Computed values

| Crystal | Space group | System | Method | Remark | Result | experimental value |
|---|---|---|---|---|---|---|
| DyCu2Pb | Fm-3m | - | MACE-MPA-0 (machine-learned potential) | - | Hill-averaged shear modulus GH 21.89 GPa; modulus of elasticity (Hill average) 59.42 GPa; elastic constant C11 97.56 GPa; elastic constant C12 55.06 GPa; elastic constant C44 22.33 GPa; νH 0.357 | - |
| antifluorite Mg2Ge | Fm-3m | constrained to the Mg2Si lattice | GGA-PBEsol | - | Hill-averaged shear modulus GH 44.75 GPa; modulus of elasticity (Hill average) 106.1 GPa; elastic constant C11 117.4 GPa; elastic constant C12 25.75 GPa; elastic constant C44 44.04 GPa; νH 0.186 | unstrained Mg2Ge (Fm-3m): shear modulus = 46.9 GPa (single crystal, isotropic average of measured single-crystal elastic constants), C11 = 117.9 GPa (sound velocities), C12 = 23 GPa (sound velocities), C44 = 47 GPa (single crystal, 298 K, adiabatic) |
| Hg2MgSeTe2 | P3m1 | - | r2SCAN meta-GGA | - | Hill-averaged shear modulus GH 14.54 GPa; modulus of elasticity (Hill average) 39.07 GPa; elastic constant C11 67.74 GPa; elastic constant C12 33.41 GPa; elastic constant C13 26.59 GPa | - |
| UPtGa | P-62m | - | SevenNet-l3i5 (machine-learned potential) | - | Hill-averaged shear modulus GH 31.14 GPa; modulus of elasticity (Hill average) 86.16 GPa; elastic constant C11 152.0 GPa; elastic constant C12 89.47 GPa; elastic constant C13 114.8 GPa; elastic constant C33 192.8 GPa | - |
| TlAlW2O8 | P-3m1 | - | MACE-MPA-0 (machine-learned potential) | - | Hill-averaged shear modulus GH 25.81 GPa; modulus of elasticity (Hill average) 62.25 GPa; elastic constant C11 135.3 GPa; elastic constant C12 51.86 GPa; elastic constant C13 10.90 GPa; elastic constant C33 23.11 GPa | - |
| Sc4PdCo3 | R-3m | - | MACE-MPA-0 (machine-learned potential) | - | Hill-averaged shear modulus GH 50.63 GPa; modulus of elasticity (Hill average) 132.9 GPa; elastic constant C11 181.1 GPa; elastic constant C12 82.88 GPa; elastic constant C13 89.56 GPa; elastic constant C33 179.0 GPa | - |
| NbRu5CuAl5 | I-4m2 | - | SevenNet-l3i5 (machine-learned potential) | - | Hill-averaged shear modulus GH 62.12 GPa; modulus of elasticity (Hill average) 168.1 GPa; elastic constant C11 277.1 GPa; elastic constant C12 137.4 GPa; elastic constant C13 153.6 GPa; elastic constant C33 268.2 GPa | - |
| Ba2SrFeO6 | Fm-3m | - | PET-OMat-S (machine-learned potential) | - | Hill-averaged shear modulus GH 42.59 GPa; modulus of elasticity (Hill average) 111.6 GPa; elastic constant C11 197.5 GPa; elastic constant C12 47.98 GPa; elastic constant C44 28.68 GPa; νH 0.310 | - |
| Mo2CdC | R3m | - | PET-OMAD-S (machine-learned potential) | - | Hill-averaged shear modulus GH 76.32 GPa; modulus of elasticity (Hill average) 196.6 GPa; elastic constant C11 269.0 GPa; elastic constant C12 112.0 GPa; elastic constant C13 95.60 GPa; elastic constant C33 247.2 GPa | - |
| antifluorite Li2Te | - | - | MACE-MPA-0 (machine-learned potential) | - | Hill-averaged shear modulus GH 20.81 GPa; modulus of elasticity (Hill average) 49.04 GPa; elastic constant C11 47.13 GPa; elastic constant C12 14.54 GPa; elastic constant C44 24.51 GPa; νH 0.178 | - |
| Ag2CuAu3 | P3m1 | - | PET-MAD-S 1.6 (machine-learned potential) | - | Hill-averaged shear modulus GH 28.96 GPa; modulus of elasticity (Hill average) 80.31 GPa; elastic constant C11 165.9 GPa; elastic constant C12 108.2 GPa; elastic constant C13 86.70 GPa; elastic constant C33 167.8 GPa | - |
| In4Al3P6Sb | R3m | constrained to the In4Ga3P6Sb lattice | r2SCAN meta-GGA | - | Hill-averaged shear modulus GH 37.75 GPa; modulus of elasticity (Hill average) 96.40 GPa; elastic constant C11 128.8 GPa; elastic constant C12 46.21 GPa; elastic constant C13 39.11 GPa | - |
| PuCo2 | Fd-3m | - | MACE-MPA-0 (machine-learned potential) | - | Hill-averaged shear modulus GH 32.43 GPa; modulus of elasticity (Hill average) 90.70 GPa; elastic constant C11 177.2 GPa; elastic constant C12 134.5 GPa; elastic constant C44 42.90 GPa; νH 0.398 | - |
| ScAgO2 | P63/mmc | constrained to the LuAgO2 lattice | GGA-PBEsol | - | Hill-averaged shear modulus GH 40.15 GPa; modulus of elasticity (Hill average) 103.0 GPa; elastic constant C11 132.3 GPa; elastic constant C12 31.11 GPa; elastic constant C13 44.92 GPa | - |
| La4CuAg2In | R-3m | - | PET-MAD-S 1.6 (machine-learned potential) | - | Hill-averaged shear modulus GH 12.49 GPa; modulus of elasticity (Hill average) 34.72 GPa; elastic constant C11 69.90 GPa; elastic constant C12 49.21 GPa; elastic constant C13 37.63 GPa; elastic constant C33 84.16 GPa | - |
| Y5CoHg4 | P4/mmm | - | PET-OMat-S (machine-learned potential) | - | Hill-averaged shear modulus GH 26.99 GPa; modulus of elasticity (Hill average) 71.44 GPa; elastic constant C11 105.7 GPa; elastic constant C12 49.60 GPa; elastic constant C13 51.78 GPa; elastic constant C33 90.46 GPa | - |
| NaRuFeP2 | I-4m2 | - | PET-OMat-S (machine-learned potential) | - | Hill-averaged shear modulus GH 62.94 GPa; modulus of elasticity (Hill average) 151.2 GPa; elastic constant C11 214.7 GPa; elastic constant C12 87.12 GPa; elastic constant C13 37.48 GPa; elastic constant C33 92.23 GPa | - |
| Ga4NP2Sb | Pm | - | PET-MAD-S 1.6 (machine-learned potential) | - | Hill-averaged shear modulus GH 41.37 GPa; modulus of elasticity (Hill average) 105.5 GPa; νH 0.276; Vickers hardness HV from an empirical formula 6.247 GPa; vL (polycrystal) 5.159 km/s; isotropic aggregate VS 2.870 km/s | - |
| C5H4N2O3Se2 | P-1 | - | rVV10 | - | Hill-averaged shear modulus GH 8.54 GPa; modulus of elasticity (Hill average) 22.57 GPa; νH 0.321 | - |
| LiLa2AuO2Se2 | P-4m2 | - | PBEsol+D3 | - | Hill-averaged shear modulus GH 38.28 GPa; modulus of elasticity (Hill average) 99.63 GPa; elastic constant C11 154.6 GPa; elastic constant C12 52.68 GPa; elastic constant C13 60.87 GPa | - |
| IFCl2 | P-1 | - | PET-MAD-S 1.6+D3(BJ) (machine-learned potential) | - | Hill-averaged shear modulus GH 6.36 GPa; modulus of elasticity (Hill average) 16.07 GPa; νH 0.264 | - |
| HfSn3S6Se2 | C2 | - | SevenNet-l3i5 (machine-learned potential) | - | Hill-averaged shear modulus GH 18.10 GPa; modulus of elasticity (Hill average) 45.90 GPa; νH 0.268; vL (polycrystal) 3.422 km/s; isotropic aggregate VS 1.927 km/s; θD from elastic constants 217.9 K | - |
| NiPtCu6 | P4/mmm | - | EAM (force field) | - | Hill-averaged shear modulus GH 61.27 GPa; modulus of elasticity (Hill average) 161.8 GPa; elastic constant C11 248.9 GPa; elastic constant C12 69.54 GPa; elastic constant C13 129.8 GPa; elastic constant C33 194.8 GPa | - |
| Fe2Co3PtNi2 | Cmmm | - | PET-OMat-S (machine-learned potential) | - | Hill-averaged shear modulus GH 87.34 GPa; modulus of elasticity (Hill average) 226.5 GPa; νH 0.297; vL (polycrystal) 5.328 km/s; isotropic aggregate VS 2.865 km/s; θD from elastic constants 419.2 K | - |
| Cs2NbI6 | Fm-3m | - | GGA-PBEsol | - | Hill-averaged shear modulus GH 6.50 GPa; modulus of elasticity (Hill average) 16.57 GPa; elastic constant C11 17.88 GPa; elastic constant C12 9.38 GPa; elastic constant C44 8.65 GPa; νH 0.274 | - |
| K2SiH6 | Fm-3m | - | GGA-PBEsol | - | Hill-averaged shear modulus GH 12.85 GPa; modulus of elasticity (Hill average) 32.14 GPa; elastic constant C11 37.22 GPa; elastic constant C12 13.67 GPa; elastic constant C44 13.61 GPa | - |
| Li2SnF6 | P-31m | - | GGA-PBEsol | - | Hill-averaged shear modulus GH 38.07 GPa; modulus of elasticity (Hill average) 94.80 GPa; elastic constant C11 101.8 GPa; elastic constant C12 31.95 GPa; elastic constant C13 44.59 GPa | - |
| He | P63/mmc | at 1.5 GPa | BEEF-vdW | doubtful: the result may have an error that comes from the set-up or the analysis | Hill-averaged shear modulus GH 3.39 GPa; modulus of elasticity (Hill average) 9.40 GPa; elastic constant C11 18.29 GPa; elastic constant C12 14.13 GPa | - |
| MnGaNO | Pca21 | - | MACE-MPA-0 (machine-learned potential) | not the ground state | Hill-averaged shear modulus GH 54.35 GPa; modulus of elasticity (Hill average) 143.9 GPa; νH 0.324; vL (polycrystal) 6.496 km/s; isotropic aggregate VS 3.314 km/s; θD from elastic constants 470.5 K | - |
| BeSnPAs | Cc | - | PET-OMAD-S (machine-learned potential) | - | Hill-averaged shear modulus GH 40.77 GPa; modulus of elasticity (Hill average) 101.9 GPa; νH 0.250; vL (polycrystal) 5.105 km/s; isotropic aggregate VS 2.946 km/s; θD from elastic constants 355.0 K | - |
| CsKZnPb | Ama2 | - | PET-OMat-S (machine-learned potential) | - | Hill-averaged shear modulus GH 4.50 GPa; modulus of elasticity (Hill average) 11.78 GPa; νH 0.308; vL (polycrystal) 1.947 km/s; isotropic aggregate VS 1.026 km/s; θD from elastic constants 97.37 K | - |
| Ru5Mn3 | I4/mmm | - | MACE-MPA-0 (machine-learned potential) | not the ground state | Hill-averaged shear modulus GH 121.7 GPa; modulus of elasticity (Hill average) 305.2 GPa; elastic constant C11 317.4 GPa; elastic constant C12 118.2 GPa; elastic constant C13 166.8 GPa; elastic constant C33 330.5 GPa | - |